According to PBEsol+DMFT at 600 K with a fixed double counting, paramagnetic, IrFe5 (Cmmm) has a band gap of the paramagnetic state from DMFT of 0.0 eV, a largest single-axis instantaneous local moment from dynamical mean-field theory of 2.58 Bohr magnetons and a largest persistent on-site moment along one axis in the paramagnetic DMFT solution of 2.22 Bohr magnetons.
According to r2SCAN, Mo2FeB2 (molybdenum iron boride) (P4/mbm) has a total magnetic moment per atom of 0.00 μB per atom.
According to r2SCAN, the IrSc2 (111) surface (Fd-3m) has a γ_surf of 1.50 J m⁻².
At the r2SCAN level, the spinel V2AlO4 (103) surface (Fd-3m) shows a γ_surf of 1.94 J m⁻².
According to r2SCAN+rVV10, the Chevrel phase Mo6CeS8 (10-11) surface has a γ_surf of 0.94 J m⁻².
At the the RPA on formation and cohesion (on r2SCAN's orbitals) level, ZrGe (Pnma) (remark: from hcp Zr) shows a formation energy E_f at the RPA level of -0.86 eV atom⁻¹.
According to r2SCAN, NdCr4Al8 (I4/mmm) has a bulk modulus K of 96 GPa.
According to r2SCAN+rVV10, Mg4TeSe3 (P-43m) has a ΔEf of -1.33 eV atom⁻¹.
According to r2SCAN, rock-salt ytterbium arsenide has a crystallographic density Dx of 8.54 g/cm^3, a formation energy with respect to competing phases of -53 meV atom⁻¹, a cohesive energy per atom of 3.85 eV atom⁻¹ and a density of states at the Fermi energy of 2.26 per eV per atom. Experiment gives it a density of 8.52 g/cm³ (NaCl structure, single crystal, X-ray lattice constants).
According to AFQMC on cohesion (against r2SCAN+rVV10), Ag2CdBr4 (I-42m) has a cohesive energy correction ΔE_coh from AFQMC of -0.08 eV atom⁻¹.
According to r2SCAN, quasi-harmonic to first order, ZnCN2 (zinc cyanamide) (I-42d) has a r²SCAN orientation-averaged coefficient of linear thermal expansion at 300 K of 1.0 ×10⁻⁶ K⁻¹, a mean linear CTE (300–1000 K, r2SCAN) of 2.0 ×10⁻⁶ K⁻¹, a thermodynamic Gruneisen parameter γth at T = 300 K from the r2SCAN meta-GGA of 0.08, a (∂P/∂T)_V at 300 K (r2SCAN) of 0.17 MPa/K, a linear thermal expansion coefficient along the a axis at 300 K (r2SCAN) of 4.3 ×10⁻⁶ K⁻¹ and an αb (300 K, r2SCAN) of 4.3 ×10⁻⁶ K⁻¹.
According to HSE06, TlY(BO3)2 (R-3) has a computed Eg^dir of 4.72 eV, a crystallographic density Dx of 5.86 g/cm^3 and a formation energy with respect to competing phases of 15 meV atom⁻¹.
At the r2SCAN level, chalcopyrite CuTlSe2 shows a modulus of elasticity in shear of 20 GPa and an elastic modulus (E) of 53 GPa.
At the LDA against the same mixture relaxed again level, antiperovskite InSc3N (Pm-3m) (compare: mixture) shows an energy above the competing phase assemblage in the local-density approximation of -164 meV atom⁻¹.
According to r2SCAN, RuLuGe (P-62m) has a ΔEf of -0.79 eV atom⁻¹.
At the r2SCAN+rVV10 level, MgSnF6 (magnesium hexafluorostannate) (R-3) shows a crystallographic density Dx of 4.21 g/cm^3, a formation energy with respect to competing phases of -87 meV atom⁻¹ and a cohesive energy per atom of 4.54 eV atom⁻¹.
At the r2SCAN level, Co3Fe2Er (P6/mmm) shows a ΔEf of -0.18 eV atom⁻¹.
At the diffusion Monte Carlo on cohesion (with LDA's fixed nodes, against r2SCAN) level, zircon-type ScPO4 (I41/amd) shows a diffusion Monte Carlo correction to the cohesive energy of 0.04 eV atom⁻¹.
According to r2SCAN, the Ni5Fe7 (041) surface (Cmmm) has a γ_surf of 2.45 J m⁻².
At the r2SCAN level, the (100) surface of Ta2CoB2 (P4/mbm) shows a vacuum work function of 4.53 eV.
At the r2SCAN level, the GaLa3O6 (110) surface (Cmc2_1) shows an ionization potential (IP) of 4.96 eV.
At the r2SCAN+D4 level, ikunolite (Bi4S3) (R-3m) shows an atomic volume of 28.9 Å^3/atom. Experimentally, Bi4S3 (R-3m) has a volume of 27.83 Å³/atom (diffraction).
At the r2SCAN level, TiO(SO4) (titanium oxysulfate) (C2/c) shows a ΔEf of -2.23 eV atom⁻¹. As measured, TiO(SO4) (phase not stated) has a formation enthalpy of -1637 kJ/mol (298 K).
According to r2SCAN, PaLi3O4 (I4/mmm) has a crystallographic density Dx of 6.16 g/cm^3, a formation energy with respect to competing phases of -12 meV atom⁻¹ and a cohesive energy per atom of 5.69 eV atom⁻¹.
At the HSE06 level, AgPSe3 (C2/m) shows a computed bandgap of 1.55 eV.
At the r2SCAN level, Sn2V (Fddd) shows an atomic volume of 20.7 Å^3/atom. When it is measured, the volume is 20.24 Å³/atom (diffraction).
At the r2SCAN level, the Fe11MoY (011) surface (Imm2) shows a γ_surf of 2.11 J m⁻².
At the r2SCAN level, Zr4YN4 (I4/m) shows a bulk modulus K of 199 GPa.
At the AFQMC on cohesion (with the RPA's size correction) level, wurtzite gallium nitride (P6_3mc) shows an atomisation energy per atom calculated with AFQMC of 4.61 eV atom⁻¹ and a fraction of the cohesive energy due to electron correlation of 46 %. In experiments on GaN (P63mc), the cohesive energy is 4.48 eV per atom (wurtzite).
According to r2SCAN, the (11-21) surface of Ti3NbAl2 (P-3m1) has a γ_surf of 2.33 J m⁻².
At the a learned potential, quasi-harmonic to first order, on a structure that the potential relaxed and DFT didn't level, AlV4C3 MAX phase shows a MLIP-predicted CLTE at T = 300 K, averaged over the three axes of 6.2 ×10⁻⁶ K⁻¹, an average linear CTE (300–1000 K, MLIP) of 7.6 ×10⁻⁶ K⁻¹, a Grüneisen parameter γ at 300 K (MLIP) of 1.43, a constant-volume temperature derivative of pressure at 300 K from a machine-learned force field of 4.04 MPa/K, an axial thermal expansivity along a at T = 300 K using a machine-learned force field of 6.3 ×10⁻⁶ K⁻¹ and a b-axis CTE at 300 K (ML potential) of 6.3 ×10⁻⁶ K⁻¹.
According to r2SCAN, Ni2ScGe3 (I4/mmm) has a total magnetic moment per atom of 0.00 μB per atom.